Simulation summary

1. tetragonal Nb4Ag3Au5 (#107): MACE-MPA-0 (machine-learned potential) cell volume per atom 17.9 Å3/atom
2. Fe9Mo3Co2 (Amm2): PBEsol cell volume per atom 11.8 Å3/atom
3. orthorhombic VCo5Ga6 (#71), (010) biaxial strain, ε = +3%: PBEsol cell volume per atom 12.2 Å3/atom
4. NaCa2GaO4 (I-42m): r²SCAN cell volume per atom 14.7 Å3/atom
5. trigonal NaLiNb2S4 (#164): r2SCAN+D3(BJ) cell volume per atom 16.5 Å3/atom
6. hexagonal Co7Pd (#187): EAM (force field) cell volume per atom 11.7 Å3/atom
7. orthorhombic Ti3VO8 (#71), (100) biaxial strain, ε = +0.75%: SevenNet-0 (machine-learned potential) cell volume per atom 10.7 Å3/atom
8. tetragonal RuCo8 (#139): PBEsol cell volume per atom 10.8 Å3/atom
9. monoclinic BaCaCu8P4 (#12), (100) biaxial strain, ε = +1.5%: PET-OMat-S (machine-learned potential) cell volume per atom 16.9 Å3/atom
10. Mg2MnCl6 (C2/m), no spin: rev-vdW-DF2 cell volume per atom 20.7 Å3/atom
11. orthorhombic Ca3GeO (#74), under uniaxial strain of +2% in the [100] direction: r²SCAN cell volume per atom 21.1 Å3/atom; vs experiment: unstrained Ca3GeO (Pm-3m): volume 21.14 Å³/atom (diffraction)
12. ZrCo2Sb (P63/mmc): PET-OMat-S (machine-learned potential) cell volume per atom 15.8 Å3/atom